C13H4O2S5 (P-1): calculated and measured properties

Volume: calculated: r²SCAN+rVV10 12.99 Å³/atom | expt.: 13.78 Å³/atom (296 K, diffraction)